Calculated properties

Within HSEsol, a (100) film of Ba$_2$SnPbO$_6$ (approx. thickness 9 Å, Se instead of the outermost O) is found to have an ionization potential of 6.89 eV.

The (001) surface of rock-salt NaBr (Fm-3m) (12.1 Å film) was studied in HSE06@PBE, where its ionization potential equals 7.27 eV.

Within MS2, the ordered In$_{0.5}$Al$_{0.5}$As(11-20) surface (P3m1) (4.1 Å thick) is found to have an ionization potential of 5.68 eV.

Within r2SCAN+D3(BJ), the In$_2$O$_3$(100) surface (C2/m) (5.8 Å thick) is found to have an ionization potential of 6.49 eV. Experimentally, In2O3 (Ia-3) has an ionisation energy of 8.15 eV.

the ordered Ga$_{0.2}$Al$_{0.8}$Sb(11-20) surface (R3m) (8.7 Å thick) was studied in LDA, where its ionization potential equals 4.85 eV.

Within HSE06, the (11-20) surface of Cd2AsCl (P3m1) (4.5 Å film) is found to have an ionization potential of 5.92 eV.

Within LDA, the Al$_5$InN$_6$(010) surface (C2/m) (13.3 Å thick) is found to have an ionization potential of 4.65 eV.

Within LAK, the (11-20) surface of rhombohedral Al4C3 (R-3m) (8.3 Å film) is found to have an ionization potential of 4.89 eV.

Within PBE, the ordered Hf$_{0.5}$Zr$_{0.5}$O$_2$(100) surface (P2$_1$) (15.3 Å thick) is found to have an ionization potential of 7.23 eV.

Within revPBE+D3(BJ), the zinc-blende AlAs(110) surface (12.0 Å thick) is found to have an ionization potential of 5.27 eV. When AlAs (F-43m) is measured, the ionisation energy is 6 eV.

Within r2SCAN, the Ge$_2$SiC(11-20) surface (P3m1) (5.3 Å thick) is found to have an ionization potential of 4.92 eV.

Within revTPSS, a sheet of 3R-WS$_2$ (2-layer slab) (remark: doubtful) is found to have an ionization potential of 5.35 eV. Measurements on WS2 (R3m) find an ionisation energy of 5.74 eV (film, 1 layer).

A sheet of ZrTiSeO5 was studied in PBEsol (remark: doubtful), where its ionization potential equals 6.58 eV.

The (11-20) surface of alpha-LiGaO2 (R-3m) (4.3 Å film) was studied in PBEsol, where its ionization potential equals 5.45 eV.

A sheet of ZrSSe (P3m1) (4 layers) was studied in PBE+D3(BJ), where its ionization potential equals 5.71 eV.

Within PBE, the GeSi$_2$N$_4$(010) surface (P2$_1$/m) (6.0 Å thick) is found to have an ionization potential of 6.17 eV.

Within HSE06@PBE, the (110) surface plane of cassiterite (SnO$_2$) (13.5 Å thick) is found to have an ionization potential of 8.86 eV. Measurements on SnO2 (rutile, P42/mnm) find an ionisation energy of 8.5 eV.

Within PBE, the (010) surface of In3AsSb2 (Imm2) (13.8 Å film) is found to have an ionization potential of 4.58 eV.

Within HSEsol, the In$_2$GaSb$_2$As(100) surface (Imm2) (8.8 Å thick) is found to have an ionization potential of 4.97 eV.

Within PBEsol, the 3R-CuRhO$_2$(11-20) surface (9.2 Å thick) is found to have an ionization potential of 4.60 eV.

the LiCuS(11-20) surface (P6$_3$/mmc) (9.7 Å thick) was studied in r2SCAN+D3(BJ), where its ionization potential equals 5.68 eV.

The (110) surface of zinc-blende InSb (F-43m) (13.8 Å film) was studied in PBEsol, where its ionization potential equals 4.53 eV. In the lab, the (110) surface of InSb (F-43m) shows an ionisation energy of 4.77 eV (single crystal, (110) face, 300 K, p-type, 5e14 cm-3, photoelectric emission).

the 2H-AgCoO$_2$(11-20) surface (5.8 Å thick) was studied in HSEsol (remark: doubtful: the step to a band edge, which was taken from another method's bands, may not hold here), where its ionization potential equals 5.97 eV.

Within PBEsol, the ordered Mg$_{0.5}$Zn$_{0.5}$O(001) surface (I4$_1$/amd) (8.5 Å thick) is found to have an ionization potential of 4.54 eV.

the HfSnO$_4$(110) surface (I4$_1$md) (9.6 Å thick) was studied in HSE06@PBE, where its ionization potential equals 9.07 eV.

Within HSE03, the chalcopyrite CuInS$_2$(110) surface (I-42d) (3.9 Å thick) is found to have an ionization potential of 5.95 eV. When CuInS2 (I-42d) is measured, the ionisation energy is 5.05 eV.

the ordered CuIn$_{0.5}$Al$_{0.5}$O$_2$(11-20) surface (P-3m1) (6.2 Å thick) was studied in PBE, where its ionization potential equals 4.75 eV.

the B-Ta$_2$O$_5$(001) surface (8.1 Å thick) was studied in PBEsol, where its ionization potential equals 8.35 eV.

A sheet of ZrSn2PtSe8 (P2/m) (1 layer) was studied in LAK, where its ionization potential equals 6.13 eV.

A sheet of rhombohedral InSe (2-layer slab) was studied in HSE06@PBE, where its ionization potential equals 6.01 eV.

A sheet of HfZrTiSe6 (R3) (2 layers) was studied in rev-vdW-DF2, where its ionization potential equals 5.56 eV.

the InGaZnO$_4$(11-20) surface (R3m) (8.4 Å thick) was studied in PBEsol, where its ionization potential equals 6.20 eV.